{"formula": "Sc8Te3Se", "sg": "Amm2", "xc": "r²SCAN", "E_f [eV per atom]": -0.9}
{"formula": "monoclinic NaIn₂Br₃", "sg": "C2/m, no. 12", "case": "C2-type order, 50% pairs of dissimilar atoms", "xc": "r²SCAN", "mh* (harmonic average over directions) [m_0]": 0.609, "energy relative to the Immm ordering [meV per atom]": 0.335}
{"formula": "monoclinic In₄AlN₃As₂", "sg": "Cm, no. 8", "case": "uniaxial strain ε = +1% along [010]", "xc": "r²SCAN", "largest Al–ligand distance in the first coordination shell [angstrom]": 2.050, "average transverse strain [%]": -0.356}
{"formula": "D022 NbNi₃", "case": "uniaxial strain ε = +1% along [001]", "xc": "r²SCAN", "volume [Å³ per atom]": 12, "lab value": "unstrained NbNi3 (I4/mmm): volume 12.14 Å³/atom (diffraction)"}
{"formula": "tetragonal NbCo₄Al₃", "sg": "I4/mmm, no. 139", "case": "biaxial ε∥ = -1%, (001) plane", "xc": "r²SCAN", "magnetization M [μB per atom]": 0.3}
{"formula": "rhombohedral In₅GaAlN₇", "sg": "R3m, no. 160", "case": "uniaxial strain ε = -1% along [0001]", "xc": "r²SCAN", "volume [Å³ per atom]": 11}
{"formula": "trigonal NaLiAuF₆", "sg": "P3̄1c, no. 163", "xc": "SevenNet-l3i5 (machine-learned potential)", "remark": "without LO-TO splitting", "maximum zone-center phonon frequency (no LO-TO splitting) [cm⁻¹]": 527}
{"formula": "trigonal Sb₂AuTe₄", "sg": "P3m1, no. 156", "xc": "r²SCAN", "average DOS within approximately ±0.2 eV of the Fermi level [states/eV per atom]": 0.462}
{"formula": "BaCaY4O8", "sg": "F-43m", "xc": "GGA-PBEsol", "electron effective mass m* [m_0]": 0.45}
{"formula": "monoclinic HfTaNb₂S₈", "sg": "C2/m, no. 12", "xc": "r²SCAN+D3(BJ)", "E_f [eV per atom]": -1.4}
{"formula": "cubic strontium molybdenum trioxide", "xc": "PET-MAD-S 1.6 (machine-learned potential)", "volume [Å³ per atom]": 13}
{"formula": "tetragonal Sc₄HfCd₅", "sg": "P4/mmm, no. 123", "xc": "r²SCAN", "volume [Å³ per atom]": 22}